Computed values

Formula  Symmetry  Case  Functional  Cell volume per atom [Å³ per atom]  observed
Na2Li2Cl3Br  P4/mmm, No. 123  -  r2SCAN+D3(BJ)  20.1  -
TaPtAl  I4mm, No. 107  -  HSE  15.4  -
2H-GaS  -  +2.25% uniaxial strain along [0001]  r2SCAN+D3(BJ)  21.9  unstrained GaS (P63/mmc): volume 21.57 Å³/atom (diffraction)
Ta3Nb3As3Sb2P  C2, No. 5  at 4 GPa  HISS  17.6  -